Simulation summary

When GaAlO3 (alloy, R-3c) is measured, the band gap is 6.45 eV (film, XPS energy-loss onset). PBE+D4 predicts that GaAlO3 [R3m] (-1% biaxial strain in the (0001) plane) has a calculated band gap of 2.68 eV.
Experiment gives GaP (wurtzite, P63mc) a band gap of 2.13 eV (nanostructure, 4 K). DFT (PBE) predicts that wurtzite GaP [P6_3mc] (ε = +1% along [11-20], all other strain components zero) has a calculated smallest direct gap of 1.287 eV.
SevenNet-0 (machine-learned potential) gives tetragonal ordered Hf0.5Zr0.5N [P4/mmm] a lowest optical phonon at the zone centre (negative if imaginary) of -39.77 cm⁻¹.
In the lab, SiO2 (amorphous) shows an electron mass of 0.5 m_e (film, tunnelling effective mass, thermally grown thin oxide, Fowler-Nordheim tunnelling). PBE+D3(BJ) predicts that SiO2 [Fd-3m] (-2.4% uniaxial strain along [001]) has an electron effective mass of 1.19 m_e.